Calculated properties

With DFT-PBEsol, we obtain for the neutral C vacancy in rhombohedral NbCrC₂ (R3̄m) (28-site supercell) an electronic DOS in a window of about ±0.4 eV centered on the Fermi energy of 0.572 states/eV per atom, a spin polarisation near the Fermi level of 32.40 %, a total magnetic moment per cell of 10.26 μ_B and a max. atomic spin moment ms of 1.676 μ_B.
Calculations on HfZrGeSi3 (C2) with DFT-PBEsol yield an electronic DOS in a window of about ±0.4 eV centered on the Fermi energy of 0.321 states/eV per atom and a mixing enthalpy with respect to C2 Hf₂GeSi₃ and C2 Zr₂GeSi₃ of -0.393 meV/atom.
Calculations on a (001) film of scandium nitride (ScN) (ca. 11 Å thick) with DFT-PBEsol yield an electronic DOS in a window of about ±0.2 eV centered on the Fermi energy of 0.015 states/eV per atom.
Calculations on trigonal AlGa₂As₃(112̄0) surface (P3m1) (film 4.0 angstroms in thickness) with HSE06@PBE yield a computed minimum direct energy gap of 2.541 eV.
When BeAl2O4 (chrysoberyl) is measured, the bulk modulus is 242 GPa (single crystal, isothermal, K' assumed 4, diamond anvil cell XRD). With DFT-PBE, we obtain for monoclinic beryllium aluminate (BeAl₂O₄) (P2₁/m) a bulk modulus B0 of 156 GPa.
With PW91, we obtain for an As-for-Zn substitution in cubic ZnLi₃ (Fm3̄m) (on 1 of 8 sublattice sites) an electronic DOS in a window of about ±0.4 eV centered on the Fermi energy of 0.381 states/eV per atom.
With PBE0, we obtain for a Cl-for-O substitution (site 2 of 2) in tetragonal Au₄CaSrO₈ (I4̄) (doped with 6.25% chlorine) a computed largest Eg near the Fermi energy of 2.025 eV, a computed electronic gap between occupied and empty levels of 0.000 eV, a total magnetic moment per cell of 0.997 μ_B and a max. atomic spin moment ms of 0.324 μ_B.
With DFT-PBE, we obtain for orthorhombic Ru₂WZr₃Si₃ (Amm2) (remark: without LO-TO splitting) a top zone-centre optical mode of 401 1/cm.
As measured, CoSe (P63/mmc) has a formation enthalpy of -14.6 kcal/mol (298 K). Calculations on CoSe (P63/mmc) with DFT (LDA) (remark: doubtful: it includes the strain energy of another functional's geometry) yield a formation enthalpy of -0.25 eV atom⁻¹.
With DFT-PBEsol, we obtain for a (11-20) film of AgAu (around 9 Å thick, {110} surface in the parent cubic setting) a unit-cell parameter a of 4.959 Å, a b of 4.990 Å, an average nearest-neighbour interatomic distance of 2.793 Å and a thickness between the outermost atoms of 7.135 Å.
With DFT-PBE, we obtain for a neutral Nb-on-Ta antisite defect in tetragonal NbTaK₂O₆ (P4/mmm) (40 atoms per supercell, pure elements as reference) (remark: doubtful: it includes the strain energy of another functional's geometry) a defect formation enthalpy ΔHf of 0.55 eV.
With optB88-vdW, we obtain for SeS2 (C2) an enthalpy of mixing ΔH_mix with respect to pure P3121 selenium and P3121 sulfur of 22.11 meV/atom.
With DFT-PBEsol, we obtain for tetragonal AgTe₂Se (I4/mmm) a volume per atom of 25.5 Å3/atom.
With r²SCAN+D3(BJ), we obtain for a sheet of monoclinic PtHfS₄ (P2/m) (2-layer stack) (remark: doubtful: the cells may differ in a second way, such as a distortion that only some of them made, so their differences needn't come from the stated change) an EA of 5.23 eV.
Calculations on the (010) surface of LiSbSe2 (P21/m) (17.2 Å film) with HSE06@PBE (remark: doubtful: the step to a band edge, which was taken from another method's bands, may not hold here) yield a computed VBM–CBM gap of 0.73 eV.
When bulk GaCuO2 (Pna21) is measured, the band gap is 1.47 eV (powder, diffuse reflectance absorption edge). Calculations on the (10-10) surface of 2H-GaCuO2 (P63/mmc) (7.9 Å film) with HSE06+D3(BJ) yield a computed minimum direct energy gap of 2.588 eV.